Simulation summary

Hf2TaZrS8 (P3m1) by optB88-vdW -> average volume per atom 22 A^3/atom
CuAuAl2S4 (I-4), at 2 gigapascals by DFT-r2SCAN -> average volume per atom 19 A^3/atom
RaAs2O6 (P-31m), +1.6% [1-100] uniaxial strain by DFT-PBEsol -> average volume per atom 14 A^3/atom
BiMoN3 (Ama2) by DFT-PBEsol -> average volume per atom 15 A^3/atom
FeIr3 (Pm-3m), -1.6% [001] uniaxial strain by DFT-r2SCAN -> average volume per atom 14 A^3/atom
BaCu2InSe3S (Cm), -1.5% [010] uniaxial strain by DFT-PBEsol -> average volume per atom 24 A^3/atom
W5VN6 (P3m1) by MACE-MPA-0 (machine-learned potential) -> average volume per atom 12 A^3/atom
Mg5Lu (P4/mmm) by PET-MAD-S 1.6 (machine-learned potential) -> average volume per atom 24 A^3/atom
B5P2AsSb2 (R3m), ordered R3m structure with 12% unlike-atom pairs by PET-OMAD-S (machine-learned potential) -> average volume per atom 14 A^3/atom
Au6Al (R-3), at 5 GPa by SevenNet-l3i5 (machine-learned potential) -> average volume per atom 17 A^3/atom
SnGe3Si10 (R3m), -2% (0001) biaxial strain by PET-OMat-S (machine-learned potential) -> average volume per atom 21 A^3/atom
Si (Ia-3), +3.6% uniaxial strain along [001] by MS0 -> average volume per atom 19 A^3/atom [measured: unstrained Si (Ia-3): volume = 18.26 Å³/atom (diffraction)]
BaAuP (P-6m2), +1% [0001] uniaxial strain by SevenNet-0 (machine-learned potential) -> average volume per atom 27 A^3/atom
Ti2Si2MoC5 (P3m1), P3m1 order with 0% unlike pairs by DFT-r2SCAN -> average volume per atom 12 A^3/atom
Fe3Sn (P6_3/mmc), -0.5% (10-10) biaxial strain by DFT-HSE06 (remark: doubtful) -> average volume per atom 15 A^3/atom [measured: unstrained Fe3Sn (P63/mmc): volume = 13.98 Å³/atom (diffraction)]
Na2ScInCl6 (R3) by DFT-PBEsol -> average volume per atom 26 A^3/atom
Ta2OsIr2NiZn2 (C222), at 15 gigapascals by DFT-PBEsol -> average volume per atom 14 A^3/atom
AgSbO (Pnma) by DFT-r2SCAN -> average volume per atom 21 A^3/atom
Li4MnPd5 (P4/mmm) by SevenNet-l3i5 (machine-learned potential) (remark: not the ground state) -> average volume per atom 14 A^3/atom
SnGe2SiO8 (Cmmm), -1.6% uniaxial strain along [010] by DFT-r2SCAN -> average volume per atom 9 A^3/atom
Mg2GeO4 (I4/mmm) by DFT-r2SCAN -> average volume per atom 10 A^3/atom [measured: Mg2GeO4 (Fd-3m): volume = 10.01 Å³/atom (diffraction)]
NbCoNiAl (F-43m), -1.5% (001) biaxial strain by SOGGA11 -> average volume per atom 14 A^3/atom
WMo2VO8 (P2/m) by DFT-PBEsol -> average volume per atom 11 A^3/atom
V2GaGe (P6_3/mmc) by AM05 -> average volume per atom 15 A^3/atom